{"formula": "tetragonal S2V", "sg": "No. 136", "xc": "SevenNet-l3i5 (machine-learned potential)", "formation energy [eV/atom]": -0.70}
{"formula": "monoclinic As3In4P", "sg": "No. 8", "xc": "r2SCAN", "formation energy [eV/atom]": -0.38}
{"formula": "BiSeI", "sg": "Pnma", "xc": "MS2", "formation energy [eV/atom]": -0.47, "lab value": "formation enthalpy = -102.4 kJ/mol (powder, 298 K, EMF with an ionic-liquid electrolyte)"}
{"formula": "rhombohedral CdMgO6Sn2", "sg": "No. 146", "xc": "SevenNet-l3i5 (machine-learned potential)", "formation energy [eV/atom]": -1.75}
{"formula": "cubic Ag4Br3I", "sg": "No. 221", "xc": "vdW-DF2", "formation energy [eV/atom]": -0.63}
{"formula": "cubic CoFe2Rh", "sg": "No. 225", "xc": "r2SCAN", "remark": "doubtful: it includes the strain energy of another functional's geometry", "formation energy [eV/atom]": -0.18}
{"formula": "rhombohedral Cu5Zn2", "sg": "No. 166", "xc": "r2SCAN", "remark": "doubtful: it includes the strain energy of another functional's geometry", "formation energy [eV/atom]": -0.02}
{"formula": "rhombohedral Cd2O7Zn5", "sg": "No. 160", "xc": "r2SCAN", "remark": "doubtful: it includes the strain energy of another functional's geometry", "formation energy [eV/atom]": -1.45}